Relaxed structures from a DFT study of Si on O's site in SnO2 (P42/mnm)

They can include metastable forms and reference structures, such as a clean host or a free molecule. Learned potentials proposed many of the starting structures, and made any amorphous part.

A periodic cell (O47SiSn24, charge +6), relaxed in r2SCAN with forces of up to 0.20 eV/Å left:
72
Lattice="9.5187 0 0 0 9.5187 0 0 0 9.6027" pbc="T T T"
O 3.367 3.386 0.086
O 8.868 1.228 1.144
O 0.72 3.53 1.174
O 3.954 5.748 1.549
O 5.658 8.562 1.548
O 3.888 0.915 1.559
Sn 2.495 2.349 1.58
Sn 7.046 2.323 1.576
O 5.731 3.836 1.556
O 8.605 5.723 1.644
Sn 2.473 7.113 1.595
Sn 7.126 7.183 1.593
O 0.968 8.565 1.65
O 1.49 1.501 3.135
O 8.092 3.228 3.115
O 3.284 3.446 3.061
O 1.493 6.066 3.116
O 8.076 8.209 3.149
Sn 0.12 0.005 3.236
O 6.304 1.33 3.169
Sn 9.475 4.713 3.192
Sn 4.837 4.807 3.151
O 6.299 6.214 3.174
O 3.255 8.06 3.208
Sn 4.75 9.463 3.174
Sn 2.508 2.506 4.62
Sn 7.157 2.36 4.748
O 5.625 3.736 4.745
O 3.841 5.633 4.745
Sn 7.165 7.157 4.747
O 5.663 8.553 4.745
O 3.792 0.955 4.779
O 8.792 1.042 4.844
O 0.87 3.698 4.79
O 8.635 5.706 4.765
Sn 2.356 7.041 4.766
O 0.96 8.592 4.852
O 6.304 1.308 6.321
O 3.16 3.335 6.325
Sn 9.482 4.715 6.347
Sn 4.797 4.785 6.322
O 6.259 6.171 6.327
O 3.318 8.011 6.32
Sn 4.756 9.457 6.326
O 8.008 3.306 6.383
O 1.493 6.077 6.411
O 7.958 8.104 6.405
Sn 9.404 9.421 6.384
O 3.818 0.919 7.916
Sn 7.004 2.341 7.895
O 5.54 3.725 7.937
O 8.612 5.713 7.894
Sn 2.483 7.11 7.921
Sn 7.048 7.103 7.942
O 1.003 8.623 7.853
O 3.866 5.627 7.966
O 5.632 8.557 7.964
O 8.874 1.182 8.142
Sn 2.7 2.55 8.057
O 0.784 3.475 8.181
O 1.508 1.443 9.497
O 6.234 1.414 9.537
Si 0.049 2.378 9.483
O 8.116 3.303 9.473
O 8.084 7.981 9.532
Sn 4.843 4.808 9.579
Sn 9.442 5.103 9.573
O 6.34 6.146 9.574
O 1.476 6.313 9.552
O 3.24 8.112 9.553
Sn 0.137 9.169 9.564
Sn 4.757 9.472 9.557

A periodic cell (O47SiSn24, charge +5, atomic moments summing to 0.7 μB), relaxed in r2SCAN with forces of up to 0.28 eV/Å left:
72
Lattice="9.5187 0 0 0 9.5187 0 0 0 9.6027" pbc="T T T"
O 8.849 1.216 1.198
O 0.72 3.529 1.204
O 3.93 5.715 1.546
O 5.654 8.557 1.546
O 3.896 0.923 1.558
Sn 7.023 2.33 1.583
Sn 2.524 2.382 1.585
O 5.685 3.82 1.557
O 8.61 5.725 1.633
Sn 2.471 7.109 1.589
Sn 7.106 7.16 1.588
O 0.961 8.547 1.636
O 1.496 1.49 3.114
O 8.064 3.251 3.111
O 3.277 3.413 3.131
O 1.501 6.055 3.107
O 8.067 8.201 3.12
Sn 0.097 0.021 3.199
O 6.291 1.334 3.17
Sn 9.473 4.711 3.186
Sn 4.82 4.799 3.164
O 6.295 6.208 3.185
O 3.269 8.048 3.195
Sn 4.751 9.461 3.174
Sn 2.447 2.431 4.691
O 5.655 3.758 4.748
O 3.859 5.663 4.749
Sn 7.198 7.188 4.75
O 5.679 8.555 4.746
O 3.823 0.938 4.77
O 8.745 1.028 4.783
Sn 7.153 2.358 4.751
O 0.854 3.711 4.78
O 8.643 5.718 4.762
Sn 2.352 7.042 4.758
O 0.951 8.566 4.788
O 6.294 1.326 6.331
O 3.215 3.369 6.326
Sn 9.482 4.714 6.345
Sn 4.81 4.793 6.324
O 6.279 6.195 6.319
O 3.304 8.023 6.314
Sn 4.762 9.457 6.326
O 8.028 3.288 6.386
O 1.499 6.071 6.409
O 8.033 8.16 6.404
Sn 0.007 9.506 6.353
O 3.837 0.901 7.924
Sn 7.015 2.341 7.906
O 5.605 3.771 7.939
O 8.614 5.722 7.891
Sn 2.484 7.112 7.919
Sn 7.079 7.127 7.927
O 1.004 8.596 7.875
Sn 2.598 2.464 7.977
O 3.894 5.663 7.96
O 5.646 8.557 7.96
O 8.854 1.197 8.218
O 0.739 3.505 8.22
O 1.483 1.437 9.537
O 6.228 1.416 9.543
Si 0.024 2.369 9.536
O 8.099 3.308 9.521
O 1.49 6.292 9.55
O 8.071 7.984 9.544
O 3.345 3.345 9.6
Sn 4.821 4.789 9.563
Sn 9.45 5.091 9.564
O 6.326 6.147 9.558
O 3.254 8.101 9.557
Sn 0.125 9.168 9.559
Sn 4.758 9.473 9.554

A periodic cell (O47SiSn24, charge +4), relaxed in r2SCAN with forces of up to 0.32 eV/Å left:
72
Lattice="9.5187 0 0 0 9.5187 0 0 0 9.6027" pbc="T T T"
O 0.717 3.53 1.24
O 8.827 1.205 1.259
O 3.91 5.685 1.54
O 5.649 8.556 1.547
O 3.895 0.92 1.557
Sn 7.005 2.332 1.595
Sn 2.548 2.405 1.576
O 5.647 3.804 1.556
O 8.612 5.726 1.628
Sn 2.468 7.102 1.584
Sn 7.084 7.135 1.584
O 0.956 8.531 1.619
O 1.507 1.485 3.104
O 8.037 3.273 3.114
O 1.508 6.042 3.1
O 8.06 8.196 3.09
Sn 0.079 0.035 3.16
O 6.267 1.342 3.174
O 3.276 3.39 3.17
Sn 9.474 4.706 3.178
Sn 4.811 4.795 3.175
O 6.293 6.212 3.202
O 3.284 8.03 3.185
Sn 4.746 9.459 3.176
O 8.706 1.006 4.73
Sn 2.407 2.387 4.744
O 5.684 3.777 4.75
O 0.945 8.543 4.729
O 5.694 8.562 4.749
O 3.835 0.924 4.766
Sn 7.152 2.349 4.754
O 0.844 3.722 4.773
O 3.87 5.685 4.752
O 8.653 5.729 4.757
Sn 2.345 7.039 4.752
Sn 7.249 7.236 4.759
Sn 0.183 0.107 6.32
O 6.274 1.349 6.339
O 3.264 3.381 6.328
Sn 9.476 4.717 6.342
Sn 4.823 4.801 6.323
O 6.302 6.226 6.309
O 3.285 8.035 6.311
Sn 4.765 9.454 6.326
O 8.049 3.266 6.39
O 1.504 6.059 6.407
O 8.117 8.231 6.405
O 3.853 0.88 7.931
Sn 7.022 2.337 7.917
Sn 2.495 2.361 7.881
O 5.663 3.81 7.937
O 8.612 5.73 7.888
Sn 2.479 7.106 7.92
Sn 7.111 7.164 7.91
O 0.992 8.55 7.9
O 3.917 5.691 7.951
O 5.66 8.563 7.957
O 8.829 1.222 8.301
O 0.696 3.524 8.261
O 3.319 3.296 9.513
Sn 4.799 4.766 9.545
O 6.31 6.15 9.542
O 1.453 1.425 9.574
O 6.215 1.422 9.551
Si 0.005 2.369 9.58
O 8.081 3.315 9.572
Sn 9.449 5.086 9.56
O 1.508 6.26 9.552
O 8.058 7.985 9.558
O 3.267 8.086 9.559
Sn 0.107 9.172 9.554
Sn 4.757 9.473 9.554

A periodic cell (O95SiSn48, charge +4), relaxed in r2SCAN with forces of up to 0.21 eV/Å left:
144
Lattice="-9.5187 -9.5187 0 9.5187 -9.5187 0 0 -9.5187 9.6027" pbc="T T T"
Sn -4.777 -14.261 0.038
Sn 4.772 -14.281 0.026
Sn -0.085 -13.935 0.045
O -3.263 -12.862 0.041
O 1.53 -12.838 0.033
O 6.207 -12.826 0.015
O -1.408 -11.063 0.037
O -6.269 -10.953 0.045
O 3.3 -10.978 0.032
O 7.961 -10.955 0.046
Sn -4.77 -9.542 0.044
Sn 0.009 -9.533 0.027
Sn 4.727 -9.527 0.034
O -3.338 -8.078 0.031
O 1.465 -8.078 0.03
O 6.194 -8.051 0.048
O -6.231 -6.243 0.012
O -1.494 -6.207 0.034
O 3.308 -6.2 0.028
Sn -0.032 -4.758 0.037
O 1.406 -3.252 0.046
Sn 0.055 -0.343 0.041
O 1.401 -17.617 0.078
Si -0.035 -16.66 0.091
O -1.452 -15.687 0.077
O 0.696 -15.509 1.334
O -0.732 -17.809 1.383
O -3.852 -15.172 1.645
O 3.842 -13.367 1.627
O -5.658 -13.336 1.639
Sn 2.415 -11.89 1.648
Sn 7.078 -11.925 1.645
O -3.873 -10.456 1.639
O 0.929 -10.474 1.623
O 5.655 -10.443 1.635
O -5.697 -8.625 1.64
O -0.933 -8.61 1.607
O 3.846 -8.574 1.646
Sn -2.395 -7.159 1.625
Sn 2.374 -7.123 1.609
O -3.872 -5.713 1.635
O 0.91 -5.678 1.625
O -0.941 -3.807 1.633
Sn -2.539 -16.673 1.702
Sn 2.511 -16.638 1.683
O -0.943 -13.337 1.717
Sn -7.12 -11.936 1.66
Sn -2.429 -11.871 1.66
O -8.6 -10.463 1.713
O -1.484 -20.394 3.183
O 1.462 -17.551 3.216
O -1.497 -15.753 3.231
O -6.217 -15.703 3.209
Sn 4.781 -14.27 3.24
O -8.069 -12.864 3.245
O 1.464 -12.94 3.18
O -1.462 -10.948 3.225
Sn 0.002 -9.518 3.196
Sn 4.717 -9.546 3.243
O -3.323 -8.083 3.224
O 1.46 -8.063 3.214
O -1.478 -6.216 3.22
Sn -0.029 -4.771 3.214
Sn 0.032 -19.008 3.278
O -3.299 -17.646 3.278
O 3.257 -15.666 3.263
Sn -0.07 -14.297 3.294
Sn -4.757 -14.238 3.259
O -3.286 -12.806 3.277
O 6.222 -12.816 3.256
O -6.239 -10.986 3.258
O 3.286 -11.004 3.253
Sn -4.774 -9.542 3.258
O -0.933 -22.859 4.815
Sn 2.341 -21.457 4.846
Sn -2.368 -21.378 4.825
O -0.908 -18.086 4.834
O 3.822 -18.1 4.836
Sn -7.12 -16.619 4.772
O -3.869 -15.229 4.844
O 0.873 -15.235 4.836
O 5.682 -15.223 4.841
O 3.843 -13.357 4.827
Sn 2.357 -11.958 4.828
O 0.938 -10.473 4.778
O 5.66 -10.453 4.827
O -0.894 -8.565 4.803
Sn -2.389 -7.159 4.806
O 0.903 -19.986 4.855
Sn -2.397 -16.666 4.878
Sn 2.366 -16.652 4.867
O -5.704 -13.366 4.857
O -0.922 -13.319 4.87
Sn -2.329 -11.813 4.863
O -3.841 -10.435 4.851
O 3.784 -8.606 4.861
O 0.861 -5.751 4.862
Sn -0.074 -23.814 6.397
O -1.475 -20.473 6.437
O 3.28 -20.511 6.415
Sn -4.764 -19.078 6.425
Sn 4.726 -19.05 6.434
O -3.324 -17.611 6.45
O 1.447 -17.585 6.448
O 6.242 -17.641 6.422
O -6.301 -15.694 6.415
O 3.293 -15.715 6.446
Sn 4.757 -14.268 6.42
Sn -4.733 -14.248 6.437
O 1.463 -12.861 6.439
O -3.281 -12.788 6.415
O 6.222 -12.821 6.421
O 3.267 -10.978 6.424
Sn 0.186 -9.411 6.364
O 1.45 -22.448 6.49
Sn -0.004 -19.036 6.454
O 8.056 -15.785 6.467
O -1.48 -15.729 6.455
Sn -0.02 -14.282 6.464
O -1.406 -10.823 6.491
O -0.953 -22.866 7.974
O 3.829 -22.886 8.034
Sn -2.427 -21.389 8.024
Sn 2.41 -21.401 8.021
O -3.876 -19.977 8.048
O 0.916 -19.999 8.033
O 5.67 -19.949 8.038
O -5.726 -18.17 8.028
O -0.941 -18.136 8.048
O 3.843 -18.095 8.032
Sn -7.068 -16.684 7.989
Sn -2.394 -16.677 8.047
Sn 7.002 -16.676 8.004
Sn 2.367 -16.648 8.042
O -3.876 -15.235 8.021
O 5.68 -15.179 8.043
O -0.928 -13.315 8.044
O 3.863 -13.345 8.038
Sn -2.399 -11.886 8.009
Sn 2.405 -11.943 8.029
O 0.947 -10.469 7.998
O 0.909 -15.196 8.054
O 0.677 -25.035 8.357
O 8.789 -17.77 8.451

A periodic cell (O95SiSn48, charge +6), relaxed in r2SCAN with forces of up to 0.12 eV/Å left:
144
Lattice="-9.5187 -9.5187 0 9.5187 -9.5187 0 0 -9.5187 9.6027" pbc="T T T"
Sn -0.077 -13.912 0.023
O -3.225 -12.843 0.007
O 1.549 -12.835 0.018
O 6.228 -12.821 0.028
O -1.386 -11.044 0.003
O 3.317 -10.972 0.002
O -6.292 -10.905 0.003
Sn -4.764 -9.533 0.017
Sn 0.024 -9.522 0.011
O -3.34 -8.069 0.009
Sn -0.029 -4.736 0.003
Sn 0.096 -0.347 0.004
Sn 4.817 -14.236 0.051
O 3.347 -15.666 0.176
O -0.674 -17.781 1.182
O 0.717 -15.502 1.23
Sn 2.377 -7.122 1.524
Sn -2.478 -16.672 1.63
O -3.791 -15.165 1.576
O -5.629 -13.317 1.582
O 3.878 -13.307 1.631
Sn -7.1 -11.931 1.624
Sn 2.429 -11.861 1.629
Sn 7.117 -11.891 1.634
Sn -2.389 -11.824 1.621
O 0.937 -10.455 1.62
O -3.864 -10.446 1.611
O 5.68 -10.43 1.595
O -5.684 -8.608 1.621
O -0.91 -8.595 1.604
O 3.866 -8.557 1.6
Sn -2.381 -7.148 1.599
O -3.835 -5.685 1.646
O 0.926 -5.661 1.577
O -0.924 -3.787 1.606
Sn 2.483 -16.661 1.723
O -0.935 -13.329 1.695
O -8.572 -10.435 1.689
O -6.168 -15.663 3.071
O -1.461 -20.376 3.166
O -3.256 -17.64 3.212
O 1.437 -17.547 3.219
O -1.447 -15.766 3.17
Sn -4.714 -14.235 3.186
Sn 4.786 -14.241 3.227
O -8.044 -12.864 3.21
O 1.457 -12.888 3.173
O -3.276 -12.81 3.196
O 6.248 -12.793 3.237
O -6.225 -10.982 3.226
O -1.451 -10.922 3.246
O 3.268 -10.946 3.24
Sn -4.757 -9.531 3.233
Sn 0.032 -9.488 3.198
Sn 4.739 -9.524 3.197
O -3.267 -8.1 3.215
O 1.491 -8.03 3.172
O -1.442 -6.221 3.196
Sn -0.012 -4.762 3.173
Sn 0.078 -19.053 3.3
O 3.245 -15.639 3.254
Sn -0.058 -14.269 3.28
Sn -7.025 -16.531 4.614
O -0.894 -22.847 4.778
Sn -2.354 -21.37 4.807
O -0.88 -18.089 4.817
O 3.839 -18.084 4.806
Sn -2.367 -16.671 4.827
Sn 7.137 -16.63 4.779
O -3.877 -15.255 4.79
O 0.875 -15.219 4.815
O 5.679 -15.204 4.817
O -5.7 -13.413 4.805
O -0.943 -13.324 4.846
O 3.847 -13.321 4.805
Sn -7.143 -11.946 4.817
Sn -2.409 -11.896 4.8
Sn 2.366 -11.916 4.81
O -3.858 -10.465 4.819
O 5.673 -10.422 4.786
O 3.776 -8.561 4.828
O 0.896 -5.778 4.828
O 0.933 -20.004 4.865
Sn 2.382 -16.629 4.856
O 0.956 -10.369 4.852
O -0.78 -8.472 4.878
Sn -0.037 -23.801 6.357
O -1.464 -20.458 6.412
O 3.311 -20.53 6.392
Sn -4.748 -19.054 6.387
Sn 0.017 -19.029 6.449
Sn 4.732 -19.049 6.4
O 6.304 -17.681 6.368
O -3.316 -17.595 6.409
O 1.468 -17.577 6.423
O -6.363 -15.747 6.369
O -1.498 -15.711 6.424
O 3.301 -15.683 6.416
O 8.054 -15.73 6.423
Sn -4.741 -14.278 6.397
Sn -0.019 -14.277 6.439
Sn 4.762 -14.237 6.39
O -3.315 -12.846 6.394
O 1.434 -12.804 6.41
O 6.238 -12.805 6.396
O 3.303 -10.961 6.396
Sn -0.141 -9.616 6.388
O 1.497 -22.464 6.457
O -1.56 -10.949 6.45
O -0.906 -22.854 7.94
Sn 7.009 -16.656 7.937
O 0.981 -10.36 7.889
O 3.806 -22.949 8.02
Sn -2.411 -21.372 7.992
Sn 2.425 -21.401 7.998
O -3.875 -19.95 8.019
O 0.932 -19.998 8.018
O 5.664 -19.967 8.008
O -5.753 -18.123 7.982
O -0.931 -18.125 8.032
O 3.88 -18.07 7.992
Sn -2.39 -16.676 8.018
Sn 2.39 -16.626 7.998
O -3.974 -15.305 8.011
O 0.922 -15.171 8.025
O 5.684 -15.168 7.994
O -0.944 -13.313 8.008
O 3.878 -13.318 8.01
Sn -2.462 -11.945 8.01
Sn 2.426 -11.922 7.985
Sn -6.828 -16.475 8.135
O 0.793 -25.085 8.237
O 8.869 -17.831 8.189
O -1.379 -25.221 9.522
Si 0.052 -26.166 9.552
Sn -4.744 -23.767 9.595
O 7.995 -20.478 9.587
Sn 4.745 -19.03 9.599
O -8.029 -17.59 9.581
O 1.479 -17.593 9.572
O 6.255 -17.578 9.586
O -1.506 -15.7 9.601
O 3.327 -15.701 9.58
O 1.375 -12.691 9.595

A periodic cell (O47SiSn24, charge +6), relaxed in HSE06 with forces of up to 0.17 eV/Å left:
72
Lattice="9.5187 0 0 0 9.5187 0 0 0 9.6027" pbc="T T T"
O 3.373 3.371 0.077
O 8.865 1.234 1.124
O 0.723 3.523 1.153
O 3.885 0.913 1.558
Sn 2.493 2.345 1.574
Sn 7.05 2.333 1.567
O 5.735 3.842 1.555
O 3.946 5.737 1.557
O 8.615 5.715 1.625
Sn 2.474 7.117 1.597
Sn 7.128 7.183 1.595
O 0.955 8.573 1.638
O 5.666 8.573 1.552
O 1.495 1.498 3.139
O 8.094 3.234 3.113
O 3.291 3.427 3.055
O 1.49 6.08 3.124
O 6.305 1.351 3.16
Sn 9.463 4.734 3.196
Sn 4.841 4.802 3.152
O 6.295 6.222 3.17
O 3.259 8.053 3.207
O 8.081 8.196 3.156
Sn 4.753 9.47 3.172
Sn 0.133 9.5 3.253
Sn 2.515 2.516 4.612
Sn 7.158 2.363 4.744
O 5.637 3.754 4.747
Sn 7.144 7.155 4.746
O 5.658 8.571 4.749
O 3.789 0.955 4.775
O 8.786 1.011 4.849
O 0.877 3.719 4.779
O 3.851 5.625 4.75
O 8.624 5.704 4.766
Sn 2.373 7.04 4.773
O 0.961 8.584 4.862
O 6.293 1.334 6.323
O 3.162 3.302 6.335
Sn 9.479 4.723 6.34
Sn 4.798 4.777 6.329
O 6.25 6.179 6.334
O 3.311 8.014 6.332
Sn 4.751 9.467 6.332
O 8.019 3.3 6.373
O 1.491 6.086 6.411
O 7.95 8.085 6.404
Sn 9.388 9.387 6.383
O 3.816 0.925 7.925
Sn 7.011 2.351 7.89
O 5.565 3.751 7.944
O 8.618 5.7 7.905
Sn 2.482 7.111 7.927
Sn 7.04 7.099 7.949
O 0.976 8.617 7.866
O 3.867 5.626 7.966
O 5.634 8.57 7.964
O 8.875 1.171 8.133
Sn 2.695 2.545 8.067
O 0.794 3.463 8.176
O 1.502 1.444 9.498
O 6.236 1.433 9.532
Si 0.049 2.373 9.475
O 8.129 3.3 9.46
O 8.076 7.98 9.535
Sn 4.838 4.812 9.583
Sn 9.463 5.091 9.568
O 6.325 6.162 9.578
O 1.481 6.306 9.557
O 3.252 8.101 9.555
Sn 0.11 9.175 9.566
Sn 4.763 9.475 9.558

A periodic cell (O47SiSn24, charge +5, net moment 1 μB), relaxed in HSE06:
72
Lattice="9.5187 0 0 0 9.5187 0 0 0 9.6027" pbc="T T T"
O 3.355 3.336 0.006
O 8.848 1.22 1.189
O 0.724 3.522 1.193
O 5.661 8.569 1.55
O 3.892 0.915 1.557
Sn 7.03 2.338 1.581
Sn 2.523 2.372 1.579
O 5.694 3.828 1.556
O 3.925 5.707 1.552
O 8.618 5.715 1.616
Sn 2.473 7.113 1.588
Sn 7.108 7.157 1.588
O 0.95 8.553 1.618
O 1.5 1.485 3.12
O 8.067 3.255 3.115
O 3.286 3.401 3.114
O 1.497 6.069 3.112
O 8.071 8.187 3.124
Sn 0.106 0.001 3.201
O 6.287 1.355 3.165
Sn 9.464 4.728 3.188
Sn 4.827 4.798 3.163
O 6.292 6.218 3.18
O 3.273 8.041 3.193
Sn 4.753 9.466 3.173
Sn 7.155 2.361 4.749
Sn 2.459 2.452 4.67
Sn 7.181 7.188 4.748
O 5.675 8.57 4.75
O 3.816 0.938 4.771
O 8.741 0.999 4.783
O 0.86 3.731 4.775
O 5.663 3.774 4.75
O 3.866 5.654 4.753
O 8.631 5.716 4.76
Sn 2.366 7.04 4.76
O 0.952 8.56 4.79
O 6.285 1.349 6.334
O 3.212 3.338 6.336
Sn 9.472 4.729 6.337
Sn 4.811 4.786 6.33
O 6.271 6.203 6.324
O 3.296 8.025 6.322
Sn 4.758 9.462 6.331
Sn 9.504 9.463 6.345
O 8.037 3.284 6.381
O 1.494 6.081 6.407
O 8.019 8.138 6.403
O 3.835 0.906 7.93
Sn 7.021 2.349 7.905
O 5.623 3.789 7.945
O 8.617 5.709 7.903
Sn 2.482 7.112 7.924
Sn 7.07 7.123 7.933
O 0.979 8.59 7.884
Sn 2.608 2.469 8.002
O 3.892 5.658 7.959
O 5.647 8.569 7.96
O 8.858 1.199 8.216
O 0.749 3.494 8.221
O 1.476 1.434 9.533
O 6.229 1.434 9.542
Si 0.027 2.367 9.532
O 8.111 3.304 9.517
O 8.063 7.983 9.544
Sn 4.822 4.795 9.567
Sn 9.47 5.079 9.561
O 6.314 6.163 9.563
O 1.497 6.286 9.552
O 3.264 8.092 9.556
Sn 0.097 9.177 9.558
Sn 4.765 9.475 9.556

A periodic cell (O47SiSn24, charge +4), relaxed in HSE06 with forces of up to 0.17 eV/Å left:
72
Lattice="9.5187 0 0 0 9.5187 0 0 0 9.6027" pbc="T T T"
O 0.722 3.524 1.233
O 8.825 1.209 1.26
O 3.907 5.681 1.544
O 5.657 8.568 1.549
O 3.892 0.912 1.556
Sn 7.012 2.342 1.595
Sn 2.545 2.393 1.57
O 5.658 3.817 1.553
O 8.62 5.717 1.611
Sn 2.469 7.108 1.582
Sn 7.083 7.133 1.581
O 0.946 8.539 1.603
O 1.511 1.477 3.106
O 8.039 3.278 3.12
O 3.285 3.38 3.148
O 1.503 6.056 3.102
O 8.063 8.179 3.094
Sn 0.083 0.018 3.161
O 6.263 1.364 3.169
Sn 9.466 4.722 3.179
Sn 4.819 4.795 3.171
O 6.29 6.222 3.196
O 3.289 8.023 3.182
Sn 4.75 9.462 3.174
O 8.704 0.987 4.723
Sn 2.419 2.402 4.715
O 0.952 8.54 4.726
O 3.83 0.92 4.766
Sn 7.156 2.351 4.754
O 0.851 3.741 4.768
O 5.687 3.788 4.753
O 3.873 5.67 4.753
O 8.64 5.724 4.754
Sn 2.358 7.037 4.75
Sn 7.232 7.235 4.759
O 5.689 8.576 4.752
Sn 0.176 0.076 6.311
O 6.271 1.367 6.345
O 3.253 3.35 6.333
Sn 9.467 4.732 6.333
Sn 4.821 4.79 6.328
O 6.295 6.23 6.315
O 3.281 8.032 6.317
Sn 4.764 9.457 6.331
O 8.055 3.266 6.387
O 1.499 6.07 6.402
O 8.108 8.206 6.4
O 3.85 0.882 7.936
Sn 7.028 2.344 7.92
Sn 2.503 2.366 7.909
O 5.669 3.817 7.943
O 3.906 5.68 7.948
O 8.621 5.716 7.9
Sn 2.474 7.109 7.923
Sn 7.112 7.159 7.911
O 0.974 8.548 7.915
O 5.665 8.573 7.955
O 8.827 1.231 8.316
O 0.703 3.514 8.268
O 3.325 3.289 9.527
Sn 4.796 4.773 9.547
O 6.3 6.165 9.543
O 1.444 1.424 9.574
O 6.216 1.44 9.553
Si 0.005 2.368 9.582
O 8.092 3.315 9.574
Sn 9.47 5.074 9.559
O 1.513 6.256 9.555
O 8.053 7.984 9.557
O 3.278 8.076 9.557
Sn 0.081 9.182 9.553
Sn 4.765 9.473 9.554

A periodic cell (O47SiSn24, charge +3, net moment 1 μB), relaxed in HSE06 with forces of up to 0.10 eV/Å left:
72
Lattice="9.5187 0 0 0 9.5187 0 0 0 9.6027" pbc="T T T"
O 6.268 1.421 0.001
Si 0.094 2.389 0
O 3.343 3.296 0.005
O 8.133 3.298 0.001
Sn 4.783 4.767 0.003
Sn 9.451 5.107 0.004
O 6.272 6.157 0.001
O 1.487 6.301 0.003
O 8.026 7.968 0
O 3.303 8.073 0.002
Sn 4.784 9.479 0
O 8.906 1.228 1.264
O 0.727 3.569 1.281
O 3.871 0.9 1.588
Sn 2.49 2.357 1.608
Sn 7.047 2.36 1.635
O 5.688 3.825 1.599
O 3.899 5.683 1.602
Sn 2.482 7.124 1.629
Sn 7.06 7.123 1.64
O 0.983 8.593 1.626
O 5.657 8.57 1.602
O 8.588 5.718 1.666
O 1.49 6.109 3.145
O 8.067 8.161 3.142
O 6.281 1.363 3.196
O 1.495 1.461 3.185
O 3.274 3.345 3.179
O 8.069 3.261 3.175
Sn 9.482 4.736 3.231
Sn 4.79 4.755 3.221
O 6.249 6.206 3.245
O 3.294 8.043 3.237
Sn 0.091 9.512 3.235
Sn 4.753 9.483 3.222
O 8.672 0.939 4.801
O 3.872 0.952 4.804
Sn 7.157 2.341 4.802
Sn 2.413 2.395 4.806
O 0.896 3.796 4.805
O 5.679 3.768 4.803
O 3.848 5.643 4.804
O 8.623 5.72 4.805
Sn 2.369 7.042 4.803
Sn 7.193 7.202 4.802
O 0.938 8.519 4.801
O 5.693 8.584 4.801
O 6.287 1.363 6.409
O 1.49 1.461 6.417
O 3.272 3.342 6.435
O 8.071 3.264 6.43
Sn 9.482 4.734 6.377
Sn 4.787 4.753 6.388
O 6.249 6.203 6.36
O 3.295 8.037 6.368
Sn 0.088 9.512 6.369
Sn 4.757 9.48 6.382
O 1.489 6.103 6.464
O 8.066 8.157 6.462
O 8.592 5.716 7.942
O 3.874 0.894 8.015
Sn 2.485 2.346 8.005
Sn 7.047 2.362 7.971
O 5.687 3.825 8.008
O 3.897 5.682 8.009
Sn 2.48 7.123 7.978
Sn 7.061 7.119 7.964
O 0.983 8.591 7.974
O 5.66 8.567 8.001
O 8.901 1.222 8.336
O 0.719 3.577 8.321
Sn 0.026 9.173 9.601

A periodic cell (O47SiSn24, charge +3, net moment 1 μB), relaxed in HSE06 with forces of up to 0.18 eV/Å left:
72
Lattice="9.5187 0 0 0 9.5187 0 0 0 9.6027" pbc="T T T"
O 7.958 3.369 0.005
Sn 3.345 2.591 1.475
O 5.338 3.615 1.538
O 3.976 0.768 1.561
O 8.93 1.234 1.56
Sn 7.055 2.417 1.57
O 0.673 3.719 1.634
O 3.863 5.661 1.555
O 8.63 5.733 1.578
Sn 2.379 7.112 1.577
Sn 7.17 7.132 1.566
O 5.694 8.488 1.574
O 0.903 8.612 1.599
Si 0.887 2.096 1.7
O 6.265 1.379 3.136
O 1.261 1.502 3.211
O 7.951 3.36 3.153
Sn 9.424 4.833 3.238
Sn 4.777 4.866 3.228
O 1.452 6.184 3.168
O 6.289 6.171 3.16
O 3.292 8.023 3.174
O 8.005 8.075 3.174
Sn 4.814 9.399 3.201
O 3.304 3.415 3.267
Sn 9.506 9.358 3.276
O 3.815 0.928 4.707
O 8.571 0.889 4.759
Sn 2.373 2.406 4.77
Sn 7.115 2.354 4.774
O 0.872 3.818 4.754
O 5.671 3.819 4.751
O 3.882 5.728 4.806
O 8.594 5.724 4.824
Sn 2.382 7.105 4.793
Sn 7.117 7.132 4.81
O 0.928 8.551 4.818
O 5.665 8.564 4.813
O 1.459 1.447 6.334
O 3.289 3.317 6.348
Sn 4.695 0.021 6.37
Sn 9.499 0.016 6.37
O 6.177 1.45 6.381
O 8.05 3.275 6.365
Sn 4.793 4.736 6.362
Sn 9.511 4.723 6.384
O 1.487 6.14 6.383
O 6.252 6.183 6.379
O 3.26 8.091 6.37
O 8.055 8.09 6.371
Sn 2.374 2.395 7.895
O 3.905 5.763 7.91
Sn 7.159 7.151 7.938
O 0.937 8.557 7.92
O 5.672 8.561 7.926
O 3.797 0.913 8.05
O 8.645 0.959 7.99
Sn 7.129 2.371 7.97
O 0.838 3.746 8.035
O 5.702 3.846 7.971
O 8.614 5.712 7.952
Sn 2.384 7.108 7.957
O 3.326 3.471 9.336
Sn 4.803 4.904 9.48
Sn 0.043 9.406 9.493
Sn 4.833 9.379 9.545
O 6.273 1.379 9.594
Sn 9.444 4.814 9.552
O 1.462 6.166 9.588
O 6.308 6.2 9.57
O 3.281 8.028 9.577
O 8.043 8.107 9.577
